Compound  Symmetry  System  Method  Remark  Result  measured
ZnGeO3  Pnma, no. 62  Si on the Ge site, 1 in every 8 substituted  r2SCAN+D3(BJ)-ATM  -  substitution energy E_sub -2.82 eV  -
Zn2CaRb2SeS3  Cm, no. 8  -  r2SCAN+D4  -  atomic volume 25.5 Å³ per atom  -
In8Au7AgHf8  Fmm2, no. 42  near pair  MS-B86bl  doubtful: it includes the strain energy of another functional's geometry  pair interaction energy (negative = attractive) 0.000 eV  -
GaNiFeNb  I-4m2, no. 119  Pt on the Fe site, 1 in every 8 substituted  HSE06 hybrid DFT  -  substitution energy E_sub -1.70 eV  -
HfRh3Ge2  P63/mmc  -  HSE06 hybrid DFT  doubtful: it includes the strain energy of another functional's geometry  heat of formation -0.98 eV/atom  -
HfSn4S9Se  -  sheet  MVS  -  ionization potential 6.85 eV  -
Pt2VS6  P-3m1, no. 164  Cr on the vanadium site, 1 in every 4 substituted  r2SCAN+rVV10  -  length of lattice vector a 3.496 Å; lattice parameter c 15.63 Å; mean dopant–neighbour distance over the 6 closest atoms 2.406 Å; lattice volume change on a per-atom basis -0.726 %  -
Cu3Ag3P2S8  P1, no. 1  Zn on the Cu site (site 2 of 3), 1 in every 6 substituted  r2SCAN meta-GGA  -  total spin moment per cell 1 μB; largest single-site spin moment (m_max) 0.220 μB  -
Ti4InSnC2  P-6m2  Mg substituting for In, 1 in 4  HSE06 hybrid DFT  -  average DOS within approximately ±0.4 eV of the Fermi level 0.307 states/eV per atom  -
(1 0 1) CuPt5Mg4 surface  P4/mmm, no. 123  11.6-Å-thick slab  r2SCAN meta-GGA  -  workfunction 3.83 eV  -
(11-20) Ag2Ba surface  P6/mmm, no. 191  9.6-Å-thick slab  HSE06 hybrid DFT  -  workfunction 2.80 eV  -
(11-20) ordered Ba0.5Sr0.5Se0.5Te0.5 surface  R3m, no. 160  4.6-Å-thick slab  DFT (PBEsol)  -  E_surf 0.51 J m⁻²  -
W4Mn5Cr3Ge2Si2  Fmm2  -  HSE06 hybrid DFT  -  calculated band gap 0.00 eV  -
AlIr2NbCa  I-4m2, no. 119  -  r2SCAN meta-GGA  -  heat of formation -0.73 eV/atom  -
wurtzite-stannite HgCu2SiS4  -  -  r2SCAN meta-GGA  -  length of lattice vector a 7.609 Å; unit-cell parameter b 6.443 Å; lattice parameter c 6.266 Å  a = 7.592, b = 6.484, c = 6.269 Å (cell quoted from ICSD entry 627928, on the paper's own axes)
Ag8LaTe6  R-3, no. 148  -  r2SCAN+rVV10  -  average DOS within approximately ±0.4 eV of the Fermi level 0.371 states/eV per atom  -
NbLa3O7  Cmcm, no. 63  Bi on the Nb site, 1 in every 4 substituted  PBE0  -  calculated largest gap near EF 4.592 eV; calculated highest occupied to lowest unoccupied eigenvalue gap 4.592 eV  undoped NbLa3O7 (phase not stated): band gap 3.9 eV (powder)
ordered GeSb2S0.5Te3.5  Cm, no. 8  -  HISS+SOC  -  calculated highest occupied to lowest unoccupied eigenvalue gap 0.118 eV  -
ordered Ga0.5Al0.5As0.75Sb0.25  P3m1, no. 156  neutral Sb-on-As antisite defect (next to 1 Al and 3 Ga), supercell size: 32 atoms  M06-SX  -  calculated largest gap near EF 0.907 eV; calculated highest occupied to lowest unoccupied eigenvalue gap 0.907 eV  -
Sc3Ru2In3  P31m  neutral In interstitial, 24-atom cell, from the pure elements  vdW-DF3-opt2  doubtful: it includes the strain energy of another functional's geometry  energy of formation 1.57 eV  -
Ga2Te5  I4/m  In substituting for Ga, 1 in 8  TM  doubtful: it includes the strain energy of another functional's geometry  substitution energy E_sub 0.14 eV  -
(1 0 0) CuUPO surface  P4/nmm, no. 129  3.7-Å-thick slab  HSE06 hybrid DFT  doubtful  electron affinity 3.45 eV  -
(0 1 0) SnCuPt4 surface  C2/m, no. 12  9.4-Å-thick slab  DFT (PBEsol)  -  E_surf 2.09 J m⁻²  -
(1 0 0) KCsS surface  P4/nmm, no. 129  7.6-Å-thick slab  r2SCAN meta-GGA  -  electron affinity 1.03 eV  -
AgPdSr2  P4/mmm, no. 123  -  r2SCAN meta-GGA  -  average DOS within approximately ±0.2 eV of the Fermi level 0.494 states/eV per atom; ⟨vF⟩ 5.934 10⁵ m/s  -
IrLaO4  P21/c, no. 14  -  BEEF-vdW  -  average DOS within approximately ±0.4 eV of the Fermi level 0.673 states/eV per atom  -
(0 0 1) BaAs3 surface  P21/c, no. 14  8.5-Å-thick slab  DFT-LDA  doubtful: it includes the strain energy of another functional's geometry  E_surf 0.59 J m⁻²  -
(0 1 0) SnPbS2 surface  C2/m, no. 12  12.3-Å-thick slab  HISS+SOC  doubtful: the cells may differ in a second way, such as a distortion that only some of them made, so their differences needn't come from the stated change  electron affinity 3.66 eV  -
InAu6Sc2  C2/m, no. 12  -  MACE-MPA-0 (machine-learned potential)  -  heat of formation -0.56 eV/atom  -
(1 0 0) Pb2AcNaS4 surface  I4/mmm, no. 139  11.8-Å-thick slab  r2SCAN meta-GGA  -  electron affinity 2.51 eV  -
Ba4As  Pm-3m  -  r2SCAN meta-GGA  -  length of lattice vector a 6.564 Å  -
FeRuTi6  I4/mmm, no. 139  -  PET-OMat-S (machine-learned potential)  -  min. optical phonon freq. at Γ (imag. as negative) 154.2 cm-1  -